First-principles data

With r²SCAN, we obtain for InGeSb (space group P213) (remark: without LO-TO splitting) an ω_max(Γ) of 184 cm-1.
Calculations on AgAuO₂ (space group Pmmm) with LDA yield an atomic volume of 14.2 Å3/atom.
Calculations on chalcopyrite CuBS₂ (under biaxial strain of +1% in the (110) plane) with r²SCAN yield an ε⊥ (normal to the (110) plane) of -0.548 %.
With mBEEF, we obtain for TiNb2Mo3 (space group Cmmm) an atomic volume of 16.0 Å3/atom.
With MS-PBEl, we obtain for NbPtCu4 (space group F-43m) a formation energy from the elements of -0.20 eV atom⁻¹.
Calculations on Sn₂C₉Si (space group P3m1) with HSE yield a formation energy from the elements of 1.14 eV atom⁻¹.
Calculations on LiNbIrTl (space group F4̄3m) with PET-OMat-S (machine-learned potential) yield an atomic volume of 16.5 Å3/atom.
With GGA-PBEsol, we obtain for ordered YTe₀.₅S₀.₅ (space group R3̄m) a lowest zone-centre optic mode frequency (negative when imaginary) of 125.8 cm-1, an ab-plane electron-phonon resistivity at 300 K of 36.07 uOhm cm, a phonon resistivity ρph parallel to c at T = 300 K of 156.4 uOhm cm, an e-ph coupling constant of 0.275 and an electron mean free path at 300 K of 9.824 nm.
Calculations on AgCr₄NiTe₈ (space group F4̄3m) with HSE12 (remark: doubtful) yield a highest spin moment of any atom of 3.317 μB.
With LDA, we obtain for half-Heusler ZrCoAs an atomic volume of 15.6 Å3/atom.
With PBEsol+DMFT, we obtain for V₂InC (space group P6₃/mmc) a calculated band gap of 0.00 eV.
With r²SCAN, we obtain for Ta10VMo (space group C2/m) a DOS near EF (about ±0.4 eV) of 1.206 states/eV per atom.
With r²SCAN, we obtain for ordered Cd₀.₅Zn₀.₅S₀.₇₅Te₀.₂₅ (space group R3m) ((0001) biaxial strain, ε∥ = -3%, ε⊥ = 0) (remark: without LO-TO splitting) an ω_max(Γ) of 352 cm-1.
Calculations on BaZrN₂ (space group I4̄2d) with GGA-PBEsol yield a hole effective mass (harmonic mean over directions) of 0.891 m_0, a Hill-averaged shear modulus GH of 27.77 GPa, a polycrystalline Young's modulus (Hill) of 75.22 GPa, a structural energy difference relative to the P4/nmm form of 94.01 meV atom⁻¹ and a Hill-averaged Poisson ratio of 0.354.
With r²SCAN, we obtain for AgAlO2 (space group Pna21) (+1.5% uniaxial strain along [001]) (remark: without LO-TO splitting) an ω_max(Γ) of 864 cm-1. In experiments on unstrained AgAlO2 (3-layer polytype, R-3m), the highest zone-centre phonon is 711 cm⁻¹ (powder, Raman).
With PBEsol+SOC, we obtain for FeZn5 (space group R32) (remark: not the ground state) a DOS near EF (about ±0.2 eV) of 0.799 states/eV per atom, a highest spin moment of any atom of 1.791 μB and a maximum absolute site-resolved orbital moment m_orb of 0.214 μB.
Calculations on ZrIrCuAl (space group F-43m) with RPA@r²SCAN (remark: doubtful: it includes the strain energy of another functional's geometry) yield a formation energy from the elements of -0.65 eV atom⁻¹.
Calculations on Rb₅CuO₂Te (space group P4/mmm) with mBEEF yield an atomic volume of 34.0 Å3/atom.
With OFR2, we obtain for RbP₃ (space group I4/mcm) an atomic volume of 32.0 Å3/atom.
Calculations on TeO₃ (space group Pnma) with GGA-PBEsol yield an atomic volume of 12.0 Å3/atom. When TeO3 (R-3c) is measured, the volume is 11.27 Å³/atom (diffraction).
Calculations on BaAgSn (space group Imm2) with GGA-PBEsol yield a bulk modulus of 44 GPa.
With r²SCAN, we obtain for rock-salt HfN (space group Fm3̄m) (uniaxial strain ε = +2.4% along [111]) a DOS near EF (about ±0.2 eV) of 0.298 states/eV per atom, an average Fermi velocity of 10.86 10⁵ m/s, a total energy per atom referenced to zero strain of 6.933 meV atom⁻¹ and a σ (uniaxial, tension positive) of 7.761 GPa.
Calculations on Mg4ZnS3Se2 (space group R3m) (+0.5% biaxial strain in the (0001) plane) with LDA+U yield an atomic volume of 22.5 Å3/atom.
Calculations on K₃InI₄ (space group I4/mmm) (uniaxial strain ε = +1% along [100]) with r²SCAN yield a one-third of the trace of the high-frequency dielectric tensor of 3.545 and a n∞ (orientational average) of 1.883.